Q: What does rigid-ion Morse (force field) give for bridgmanite (magnesium metasilicate) (under uniaxial strain of +0.75% in the [100] direction)?
A: The volume per atom is 8.7 A^3/atom.
Experiment gives unstrained MgSiO3 (Pnma) a volume of 8.13 Å³/atom (diffraction).

Q: What does MACE-MPA-0 (machine-learned potential) give for trigonal BaSrCaMgGe2O8 (P3m1)?
A: The volume per atom is 14.0 A^3/atom.

Q: What does PET-OMat-S (machine-learned potential) give for ilmenite-type zinc metatitanate (R-3)?
A: The volume per atom is 10.7 A^3/atom.

Task: estimate the DFT (PBEsol) result for tetragonal Ni4CuAl3 (P4/mmm).
Answer: volume per atom 11.5 A^3/atom

Q: What does DFT-LDA give for villiaumite (sodium fluoride)?
A: The volume per atom is 11.4 A^3/atom.
Experiment gives it a volume of 12.49 Å³/atom (341 K, diffraction).

Task: estimate the DFT (PBEsol) result for Zn3WN4 (Pmn21) (-2.4% biaxial strain in the (100) plane).
Answer: volume per atom 11.8 A^3/atom

Q: What does DFT (PBEsol) give for rhombohedral NbNi (R-3m)?
A: The volume per atom is 14.2 A^3/atom.

Q: What does DFT (PBE) give for rhombohedral Fe3GaO6 (R3) (+1% (0001) biaxial strain)?
A: The volume per atom is 10.3 A^3/atom.

Task: estimate the DFT (PBE) result for triclinic ordered GaP0.25As0.25Sb0.5 (P1) (under uniaxial strain of +1.5% in the [100] direction).
Answer: volume per atom 26.2 A^3/atom

Q: What does PET-OMat-S (machine-learned potential) give for hexagonal Zr6FeTeS (P-6)?
A: The volume per atom is 19.8 A^3/atom.

Task: estimate the r2SCAN meta-GGA result for MnSeO4 (Cmcm) (spins ferromagnetic).
Answer: volume per atom 13.1 A^3/atom
In experiments on MnSeO4 (Pnma), the volume is 13.39 Å³/atom (diffraction).

Task: estimate the r2SCAN meta-GGA result for trigonal ScAlBN3 (P3m1).
Answer: volume per atom 10.2 A^3/atom